DFT results

- Pr3Co4Si4 in Immm: PBE atomic volume 17.3 Å^3/atom
- B3 titanium carbide: PBE atomic volume 13.2 Å^3/atom; vs experiment: TiC (Fm-3m): volume 10.13 Å³/atom (diffraction)
- In2GaPAs2 in Immm, at 4 GPa: LDA atomic volume 19.6 Å^3/atom
- Sr2HfTiO6 in No. 87, ε_biax = +1% in the (110) plane: PBEsol+U atomic volume 12.9 Å^3/atom
- TaNiAl2 in No. 139, at 4.5 GPa: PBEsol atomic volume 14.1 Å^3/atom
- ZnAg2Ge in No. 225: SCAN atomic volume 16.7 Å^3/atom
- ZnPtF6 in No. 148: PBE atomic volume 13.3 Å^3/atom; vs experiment: volume 12.37 Å³/atom (diffraction)
- NbOS in Cmmm: WC atomic volume 15.3 Å^3/atom
- RuCoSi2 in No. 123, at 3 GPa: PBEsol atomic volume 11.3 Å^3/atom
- TiTaCo6 in No. 123: LDA atomic volume 11.0 Å^3/atom
- CaCl2 in Fm-3m: AM05 atomic volume 24.8 Å^3/atom; vs experiment: CaCl2 (Pnnm): volume 28.09 Å³/atom (diffraction)
- La2AlNiO6 in No. 123: PBEsol atomic volume 10.8 Å^3/atom
- HoAs in Fm-3m, +1.5% biaxial strain in the (110) plane: PBEsol (remark: not the ground state) atomic volume 24.1 Å^3/atom; vs experiment: unstrained HoAs (Fm-3m): volume 24.02 Å³/atom (diffraction)
- PdAu3Sn in P3m1: PBE atomic volume 20.3 Å^3/atom
- ordered Sn0.4Si0.6 in No. 8, ε_biax = +2% in the (001) plane: GFN1-xTB (tight binding) atomic volume 26.2 Å^3/atom
- HfZrN2 in P4/mmm: PBE atomic volume 11.9 Å^3/atom
- Ti2PtAg in No. 123: PET-OMat-S (machine-learned potential) atomic volume 16.4 Å^3/atom
- PbTiO2Te in I4mm, at 5 GPa: PBEsol atomic volume 16.4 Å^3/atom
- V2WMoS8 in No. 25, ε_biax = +1.5% in the (010) plane: PBE+D3(BJ) atomic volume 17.2 Å^3/atom
- Hg2Cd2O3S in No. 123: MACE-MPA-0 (machine-learned potential) atomic volume 16.5 Å^3/atom
- wurtzite indium antimonide: LDA atomic volume 33.8 Å^3/atom; vs experiment: InSb (F-43m): volume 33.85 Å³/atom (diffraction)
- antimony trisulfide in No. 166: SevenNet-0+D3(BJ) (machine-learned potential) atomic volume 23.6 Å^3/atom; vs experiment: Sb2S3 (Pnma): volume 24.16 Å³/atom (diffraction)
- Cd2Hg2ZnTe5 in No. 160, ε_biax = +1.5% in the (0001) plane: Stillinger-Weber (force field) atomic volume 33.2 Å^3/atom
- Zr2S3Te in Pmn21, -1% biaxial strain in the (010) plane: LDA atomic volume 22.9 Å^3/atom